Computed values

r2SCAN meta-GGA gives Sn2Pb2Se2TeS [P4/mmm] (2 + 2 superlattice) a density of 6.904 g/cm³, a mean distance to the nearest neighbour of 3.001 Å, a lattice constant a of 4.357 Å, a lattice constant c of 24.56 Å, a mean distance from Te to its 6 nearest neighbours of 3.123 Å and a mean distance from S to its 6 nearest neighbours of 3.032 Å.

DFT (PBEsol) gives NbTaCN [P3m1, trigonal] (3 + 3 superlattice) a density of 11.35 g/cm³, a mean distance to the nearest neighbour of 2.214 Å, a lattice constant a of 2.979 Å, a lattice constant c of 17.14 Å, a mean distance from N to its 6 nearest neighbours of 2.237 Å and a mean distance from C to its 6 nearest neighbours of 2.234 Å.

r2SCAN meta-GGA predicts that Ta$_2$Cs$_2$Se$_3$S$_3$ [P3m1, trigonal] (1 + 1 superlattice) has a density of 5.251 g/cm³, a mean distance to the nearest neighbour of 2.662 Å, a lattice constant a of 7.575 Å, a lattice constant c of 6.115 Å, a mean distance from S to its 2 nearest neighbours of 2.483 Å and a mean distance from Se to its 2 nearest neighbours of 2.622 Å.

DFT (PBEsol) predicts that WMoN$_2$ [P3m1, trigonal] (2 + 2 superlattice) has a density of 12.87 g/cm³, a mean distance to the nearest neighbour of 2.147 Å, a lattice constant a of 2.835 Å, a lattice constant c of 11.41 Å, a mean distance from Mo to its 6 nearest neighbours of 2.174 Å and a mean distance from W to its 6 nearest neighbours of 2.169 Å.

DFT (PBEsol) gives SnNiCuAg [Pm, monoclinic] (2 + 2 superlattice) a density of 9.775 g/cm³, a mean distance to the nearest neighbour of 2.650 Å, a lattice constant a of 4.972 Å, a lattice constant b of 4.360 Å, a lattice constant c of 5.468 Å and a β of the conventional cell of 90.91 °.

DFT (PBE) gives InAlSb2 [R3m] a density of 4.815 g/cm³, a mean distance to the nearest neighbour of 2.740 Å, a lattice constant a of 4.545 Å, a lattice constant c of 22.28 Å and a mean distance from Al to its 4 nearest neighbours of 2.736 Å.

DFT (PBEsol) gives MnAlSi [P4/nmm] a density of 4.460 g/cm³, a mean distance to the nearest neighbour of 2.428 Å, a lattice constant a of 3.788 Å, a lattice constant c of 5.708 Å and a mean distance from Si to its 9 nearest neighbours of 2.539 Å.

DFT (PBEsol) predicts that SnGeO$_4$ [P$\bar{4}$2$_1$m, tetragonal] (2 + 2 superlattice) has a density of 6.568 g/cm³, a mean distance to the nearest neighbour of 1.930 Å, a lattice constant a of 4.597 Å, a lattice constant c of 6.110 Å, a mean distance from Sn to its 6 nearest neighbours of 2.048 Å and a mean distance from Ge to its 6 nearest neighbours of 1.922 Å.

DFT (PBE) gives AuIrNb$_6$ [Pm$\bar{3}$, cubic] (1 + 1 superlattice) a density of 11.19 g/cm³, a mean distance to the nearest neighbour of 2.637 Å, a lattice constant a of 5.199 Å, a mean distance from Au to its 12 nearest neighbours of 2.918 Å and a mean distance from Ir to its 12 nearest neighbours of 2.895 Å.

DFT (PBE) predicts that NiCoLaGe$_2$ [P4/nmm, tetragonal] (1 + 1 superlattice) has a density of 7.604 g/cm³, a mean distance to the nearest neighbour of 2.553 Å, a lattice constant a of 4.177 Å, a lattice constant c of 10.06 Å, a mean distance from Ni to its 4 nearest neighbours of 2.384 Å and a mean distance from Co to its 4 nearest neighbours of 2.372 Å.

DFT (PBEsol) predicts that SnAg [R$\bar{3}$m, rhombohedral] has a density of 8.918 g/cm³, a mean distance to the nearest neighbour of 2.922 Å, a lattice constant a of 3.326 Å, a lattice constant c of 13.21 Å and a mean distance from Sn to its 12 nearest neighbours of 3.124 Å.

DFT (PBEsol) predicts that Al$_2$VTaSc$_2$As$_2$ [Pm, monoclinic] (1 + 1 superlattice) has a density of 6.539 g/cm³, a mean distance to the nearest neighbour of 2.584 Å, a lattice constant a of 5.221 Å, a lattice constant b of 3.761 Å, a lattice constant c of 6.799 Å and a β of the conventional cell of 90.34 °.

r2SCAN meta-GGA gives BiPdCoAs [Pmm2, orthorhombic] a density of 10.33 g/cm³, a mean distance to the nearest neighbour of 2.522 Å, a lattice constant a of 3.818 Å, a lattice constant b of 5.531 Å, a lattice constant c of 6.841 Å and a mean distance from Bi to its 6 nearest neighbours of 2.706 Å.

When BiFeO3 (R3c) is measured, the density is 8.33 g/cm³ (rhombohedral R3c, powder, X-ray density, XRD Rietveld) and a = 5.571, c = 13.868 Å (rhombohedrally distorted perovskite, single crystal, 300 K, hexagonal setting, single-crystal X-ray diffraction). DFT (PBEsol) gives bismuth iron oxide [R3c, rhombohedral] (remark: not the ground state) a density of 9.022 g/cm³, a mean distance to the nearest neighbour of 2.030 Å, a lattice constant a of 5.459 Å, a lattice constant c of 13.38 Å and a mean distance from Fe to its 6 nearest neighbours of 1.964 Å.

DFT (PBEsol) predicts that NiCoRhRu [Pm, monoclinic] (1 + 1 superlattice) has a density of 11.02 g/cm³, a mean distance to the nearest neighbour of 2.477 Å, a lattice constant a of 4.540 Å, a lattice constant b of 2.619 Å, a lattice constant c of 8.153 Å and a β of the conventional cell of 90.02 °.

DFT (PBE) predicts that Al$_2$In$_2$SbAs$_2$P [Pmm2, orthorhombic] (1 + 1 superlattice) has a density of 4.489 g/cm³, a mean distance to the nearest neighbour of 2.534 Å, a lattice constant a of 4.250 Å, a lattice constant b of 8.503 Å, a lattice constant c of 6.000 Å and a mean distance from Sb to its 4 nearest neighbours of 2.727 Å.

r2SCAN meta-GGA predicts that Hg$_2$TeSe [P3m1, trigonal] (2 + 2 superlattice) has a density of 7.733 g/cm³, a mean distance to the nearest neighbour of 2.741 Å, a lattice constant a of 4.516 Å, a lattice constant c of 14.78 Å, a mean distance from Se to its 4 nearest neighbours of 2.718 Å and a mean distance from Te to its 4 nearest neighbours of 2.820 Å.

In experiments on TiAl (P4/mmm), the density is 3.9 g/cm³. DFT (PBEsol) gives titanium monoaluminide [P$\bar{6}$m2, hexagonal] (3 + 3 superlattice) a density of 3.802 g/cm³, a mean distance to the nearest neighbour of 2.794 Å, a lattice constant a of 2.901 Å, a lattice constant c of 13.45 Å, a mean distance from Ti to its 12 nearest neighbours of 2.852 Å and a mean distance from Al to its 12 nearest neighbours of 2.848 Å.

DFT (PBEsol) gives Ti2MoWC2 [P3m1] (1 + 1 superlattice) a density of 8.984 g/cm³, a mean distance to the nearest neighbour of 2.103 Å, a lattice constant a of 2.985 Å, a lattice constant c of 9.572 Å, a mean distance from Mo to its 3 nearest neighbours of 2.108 Å and a mean distance from W to its 3 nearest neighbours of 2.117 Å.

r2SCAN meta-GGA predicts that Cd4SSe2Te [Pmmm] has a density of 6.735 g/cm³, a mean distance to the nearest neighbour of 2.796 Å, a lattice constant a of 4.022 Å, a lattice constant b of 5.770 Å, a lattice constant c of 8.151 Å and a mean distance from Cd to its 6 nearest neighbours of 2.872 Å.

DFT (PBE) predicts that SnZrSr$_2$O$_6$ [P4/mmm, tetragonal] has a density of 5.622 g/cm³, a mean distance to the nearest neighbour of 2.236 Å, a lattice constant a of 5.844 Å, a lattice constant c of 4.162 Å and a mean distance from Sr to its 12 nearest neighbours of 2.929 Å.

DFT (PBEsol) predicts that SnGeSi$_6$ [P3m1, trigonal] (1 + 1 superlattice) has a density of 3.412 g/cm³, a mean distance to the nearest neighbour of 2.391 Å, a lattice constant a of 3.935 Å, a lattice constant c of 13.06 Å, a mean distance from Sn to its 4 nearest neighbours of 2.526 Å and a mean distance from Ge to its 4 nearest neighbours of 2.411 Å.

DFT (PBEsol) gives Pt$_2$Co$_4$IrPd [P2/m, monoclinic] (1 + 1 superlattice) a density of 14.94 g/cm³, a mean distance to the nearest neighbour of 2.597 Å, a lattice constant a of 4.603 Å, a lattice constant b of 2.647 Å, a lattice constant c of 8.574 Å and a β of the conventional cell of 100.3 °.

DFT (PBE) gives Na6ZnAl2 [C2/m] a density of 1.692 g/cm³, a mean distance to the nearest neighbour of 2.956 Å, a lattice constant a of 9.405 Å, a lattice constant b of 5.424 Å, a lattice constant c of 10.38 Å and a β of the conventional cell of 107.4 °.